First-principles data

Task: estimate the r2SCAN+SOC result for CaCuIn2 (space group Cmcm).
Answer: electronic density of states near the Fermi level (within about 0.2 eV) 0.281 states/eV per atom

Task: estimate the DFT (r2SCAN) result for Pt3S8 (space group R-3).
Answer: electronic density of states near the Fermi level (within about 0.4 eV) 0.451 states/eV per atom and max. Γ phonon freq. (computed cell) 485.4 cm^-1

Q: What does PET-MAD-S 1.6 (machine-learned potential) give for In2GaAlP4 (space group Pmm2)?
A: The average lattice thermal conductivity at 300 K is 28.40 W/mK and the direction-averaged lattice contribution to the thermal conductivity at 300 K with every element isotopically pure is 28.78 W/mK.

Q: What does vdW-DF2 give for L12 Pt3Pb (space group Pm-3m)?
A: The lowest zone-center optical phonon frequency (negative if imaginary) is 52.36 cm^-1.

Task: estimate the PET-OMat-S (machine-learned potential) result for Ba6PtAg (space group Amm2).
Answer: average volume per atom 47.6 A^3/atom

Experiment gives GaSe (mixed γ-ε) a smallest direct gap of 2.13 eV (single crystal, 1.5 K, at zone centre, mixed γ-ε stacking, exciton series fit).
Q: What does DFT (LDA) give for GaSe (space group C2/m)?
A: The computed minimum direct energy gap is 1.055 eV.

In experiments on unstrained Li2O (Fm-3m), the volume is 8.19 Å³/atom (diffraction).
Task: estimate the DFT (r2SCAN) result for Li2O (space group Fm-3m) (+0.8% uniaxial strain along [110]).
Answer: average volume per atom 8.0 A^3/atom

Q: What does DFT (r2SCAN) give for In4PAs3 (space group P3m1)?
A: The theoretical density is 5.342 g cm⁻³, the mean NN distance is 2.611 Å, the unit-cell parameter a is 4.274 Å, the c is 14.05 Å and the average distance from the In site to its 4 nearest neighbors is 2.623 Å.

Task: estimate the DFT-PBEsol result for WMoPt2 (space group Pmm2).
Answer: electronic density of states near the Fermi level (within about 0.2 eV) 0.714 states/eV per atom, mean Fermi speed 3.712 10⁵ m/s, isotropic shear modulus μ (Hill approximation) 161.2 GPa, VRH-averaged elastic modulus E 413.4 GPa, free-carrier plasma energy averaged over all directions 5.017 eV and orientation-averaged ρλ product 9.697 10⁻¹⁶ Ω m²

Measurements on HfN (Fm-3m) find a = 4.525 Å and a density of 14 g/cm³ (theoretical density).
Q: What does DFT (r2SCAN) give for delta-HfN?
A: The unit-cell parameter a is 4.526 Å, the theoretical density is 13.79 g cm⁻³, the mean NN distance is 2.263 Å, the min. Hf–1NN distance is 2.263 Å and the largest Hf–ligand distance in the first coordination shell is 2.263 Å.

Task: estimate the hybrid DFT (HSE06) result for HgZn2SSe2 (space group Cm).
Answer: computed energy band gap 1.44 eV

Task: estimate the DFT (r2SCAN) result for Ti4NiZn (space group P4/mmm).
Answer: electronic density of states near the Fermi level (within about 0.2 eV) 0.732 states/eV per atom, free-carrier plasma energy averaged over all directions 3.333 eV, intraband plasma energy for polarisation parallel to the basal plane 3.684 eV, Drude ħω_p (c-axis component) 2.486 eV, orientation-averaged ρλ product 14.25 10⁻¹⁶ Ω m² and in-plane ρλ product 11.64 10⁻¹⁶ Ω m²

Task: estimate the SevenNet-l3i5 (machine-learned potential) result for CaPbC4N4S4 (space group C2) (remark: without LO-TO splitting).
Answer: highest-frequency Γ mode without LO–TO splitting 2052 cm^-1

Q: What does DFT (r2SCAN) give for La2ZnIn3 (space group Cm)?
A: The formation energy per atom is -0.62 eV per atom.

Experimentally, Ta (P-421m) has a volume of 18.34 Å³/atom (diffraction).
Task: estimate the DFT (r2SCAN) result for ω-Ta.
Answer: average volume per atom 18.4 A^3/atom

Task: estimate the hybrid DFT (HSE06) result for ordered Fe2Sb0.5As0.5 (space group Imma).
Answer: average volume per atom 15.8 A^3/atom

Q: What does DFT-PBEsol give for Ba3Sr3As4P2 (space group P-62m)?
A: The isotropic shear modulus μ (Hill approximation) is 21.49 GPa, the VRH-averaged elastic modulus E is 55.02 GPa, the elastic stiffness constant C11 is 66.19 GPa, the elastic stiffness constant C12 is 29.92 GPa and the elastic stiffness constant C13 is 29.28 GPa.

Task: estimate the hybrid DFT (HSE06) result for NaAlO2 (space group I-42d).
Answer: computed energy band gap 5.84 eV

Q: What does PET-OMat-S+D3(BJ) (machine-learned potential) give for Sc2O2BrI (space group P4mm) (remark: without LO-TO splitting)?
A: The highest-frequency Γ mode without LO–TO splitting is 561 cm^-1.

Q: What does HSEsol give for NiPd3Zn4As4 (space group P-43m)?
A: The computed energy band gap is 0.00 eV.

Q: What does DFT (r2SCAN) give for Ag5Se (space group P-62m)?
A: The unit-cell parameter a is 5.125 Å, the c is 4.768 Å, the theoretical density is 9.466 g cm⁻³ and the mean NN distance is 2.923 Å.

Task: estimate the DFT-PBEsol result for Mo6Ge2P (space group P-62m).
Answer: formation energy per atom -0.24 eV per atom

Task: estimate the LAK result for CaLaS2 (space group P4/mmm).
Answer: electronic density of states near the Fermi level (within about 0.2 eV) 0.315 states/eV per atom and mean Fermi speed 7.173 10⁵ m/s

Q: What does DFT-PBEsol give for ZnTe (space group P6422) (+2.4% biaxial strain in the (11-20) plane)?
A: The strain energy is 8.688 meV per atom and the average in-plane normal stress (+ tensile, − compressive) is 2.361 GPa.

Task: estimate the AFQMC result for Al2Se5 (space group I4/m).
Answer: cohesion energy 3.542 eV per atom

Task: estimate the DFT-PBEsol result for Sc3Zn2Ga (space group P-3m1) (-0.8% biaxial strain in the (0001) plane).
Answer: average volume per atom 17.8 A^3/atom

Task: estimate the optB88-vdW result for ordered In2Se0.5S2.5 (space group Cm).
Answer: harmonic mean of the directional hole effective masses 1.025 m_0

Q: What does r2SCAN+D3(BJ) give for Bi3SbTe4S2 (space group Pm)?
A: The electron band mass is 0.11 m_0.

Q: What does GAM give for NaNO2 (space group C2)?
A: The lowest zone-center optical phonon frequency (negative if imaginary) is 45.73 cm^-1.

Q: What does hybrid DFT (HSE06) give for LaRh2Zn3 (space group P6/mmm) (+1% uniaxial strain along [1-100])?
A: The electronic density of states near the Fermi level (within about 0.2 eV) is 0.505 states/eV per atom, the strain energy is 0.306 meV per atom and the longitudinal stress in uniaxial tension (+) or compression (−) is 0.636 GPa.

Task: estimate the DFT (r2SCAN) result for ordered Si0.5Ge0.5 (space group Amm2) (+4.5% shear strain between [100] and [001]).
Answer: lowest zone-center optical phonon frequency (negative if imaginary) 75.59 cm^-1

Q: What does DFT (LDA) give for ordered Rb2Te0.5Se0.5 (space group P4/mmm) (remark: without LO-TO splitting)?
A: The highest-frequency Γ mode without LO–TO splitting is 104 cm^-1.